r2SCAN gives Ta2Cr4Si5 (Ibam) a rigidity modulus of 131 GPa and a Young's modulus of 314 GPa. r2SCAN predicts that ZnAl4P4S (P3m1) has a ρ_calc of 2.68 g/cc, an energy relative to competing phases of 14 meV/atom and a cohesive energy Ec of 4.01 eV per atom. HSE06+D3 gives MgCdCl4 (R-3m) a computed lowest direct bandgap of 5.55 eV, a ρ_calc of 3.36 g/cc and an energy relative to competing phases of 12 meV/atom. PBEsol gives a (221) slab of RhPdAl2 (Fm-3m) a specific surface energy of 1.7 J/m2. r2SCAN gives YAu2Sn (Fm-3m) a ρ_calc of 11.65 g/cc, an energy relative to competing phases of 55 meV/atom, a cohesive energy Ec of 4.26 eV per atom and a total DOS at the Fermi energy of 0.31 per eV per atom. r2SCAN predicts that Cd2Se7O16 (P1) (temperature: 300) has a largest principal value of the r2SCAN BTE lattice thermal conductivity tensor at room temperature of 0.79 W/(m K), an average lattice thermal conductivity κL at room temperature without isotope scattering (Boltzmann transport equation, r2SCAN) of 0.65 W/(m K), a proportion of heat-carrying phonon scattering due to four-phonon interactions in an r2SCAN BTE calculation at room temperature of 17.6 %, a thermal-conductivity-weighted median phonon mean free path at room temperature from r2SCAN BTE calculations of 6.5 nm, a κ_lat along the a axis at room temperature from the phonon Boltzmann equation in r2SCAN of 0.60 W/(m K) and a lattice thermal conductivity along the b axis at room temperature (BTE, r2SCAN) of 0.78 W/(m K). r2SCAN+U gives CoCr(BO3)2 (R-3) (temperature: 300) (remark: without scattering by spins) a lattice thermal conductivity along the most conductive direction at room temperature (BTE, r2SCAN+U) of 49.67 W/(m K), an average κL at room temperature without isotope scattering (r2SCAN+U, phonon BTE) of 48.02 W/(m K), an a-axis lattice thermal conductivity κ_lat at room temperature (r2SCAN+U, phonon BTE) of 49.67 W/(m K), a b-axis κL at room temperature from the phonon BTE with r2SCAN+U of 49.67 W/(m K) and a r²SCAN+U Boltzmann transport lattice thermal conductivity κ_lat along [001] at room temperature of 42.71 W/(m K). r2SCAN with the coupling to phonons predicts that Be3AlTi4N7 (P3m1) has a linear specific heat coefficient at the r2SCAN level of 13.14 mJ/(mol K²). HSE06 gives chalcopyrite BeCN2 a computed lowest direct bandgap of 5.18 eV. r2SCAN gives a (10-10) slab of MgMoN2 (P63/mmc) an ionization potential (IP) of 3.4 eV. r2SCAN+U gives Ti2RuO6 (P42/mnm) a heat of formation of -2.5 eV per atom. r2SCAN gives Cs2PbGe (R3) a rigidity modulus of 4 GPa and a Young's modulus of 12 GPa. r2SCAN gives scheelite-type yttrium arsenate a bulk modulus B of 159 GPa. Measurements on it find a bulk modulus of 149 GPa (powder, 295 K, synchrotron XRD in a diamond-anvil cell). Boltzmann equation in PET-MAD, on a structure that the potential relaxed and DFT didn't gives Ba3GeTe5 (Pnma) (temperature: 300) a coherence (tunnelling) conductivity normalised to total κL at room temperature (BTE, MLIP force constants) of 59.47 %, a 4-phonon scattering normalised by total scattering for heat-transporting modes at room temperature (phonon Boltzmann equation, MLFF) of 15.5 %, a phonon MFP at 50% of cumulative κL at room temperature from the Boltzmann transport equation with an MLIP of 3.2 nm, a κ_lat (a axis, 300 K, MLIP-BTE) of 0.24 W/(m K), a κL along b at room temperature (BTE, MLIP) of 0.25 W/(m K) and a c-axis lattice thermal conductivity at room temperature from the Boltzmann transport equation with a machine-learned potential of 0.27 W/(m K). r2SCAN+rVV10 gives CaGa2Si2As2 (P-3m1) a heat of formation of -0.5 eV per atom. r2SCAN+rVV10 gives Bi2O2ICl2 (P-1) a heat of formation of -1.2 eV per atom.